At the PBE+D3(BJ) level, Ag2HgIn2S5 [P3m1] shows a calculated band-gap energy of 0.00 eV. According to DFT (PBEsol), tetragonal PdO has a lowest zone-center optical phonon frequency (negative if imaginary) of 158.1 1/cm. At the DFT-LDA level, RhCo₃ [P2₁/m, No. 11] ((100) biaxial strain, ε = -3%) shows a first-shell Rh bond distance (max.) of 2.648 angstrom and an ε⊥ (normal to the (100) plane) of 3.020 %. According to MACE-MPA-0 (machine-learned potential), NaP2BiSe6 [P21] (+0.5% biaxial strain in the (001) plane) has a cell volume per atom of 27.3 Å³ per atom. According to PET-OMAD-S (machine-learned potential), Ti2Nb2CN3 [Pmmm] (+1% uniaxial strain along [010], other dimensions held) has a ΔE vs. the undeformed cell of 1.819 meV atom⁻¹ and a uniaxial tensile stress (negative in compression) of 5.638 GPa. At the PET-OMAD-S (machine-learned potential) level, Al₂O₃ [R3m, No. 160] ((0001) biaxial strain, ε = -2%) shows a cell volume per atom of 8.8 Å³ per atom. In experiments on unstrained Al2O3 (R-3c), the volume is 8.49 Å³/atom (298 K, diffraction). According to DFT (PBEsol), B1 BaTe (ε_[111] = -3%, uniaxial) has a static εr of 12.7. According to rev-vdW-DF2, PbSi3C2Ge2 [P3m1] has a cell volume per atom of 16.7 Å³ per atom.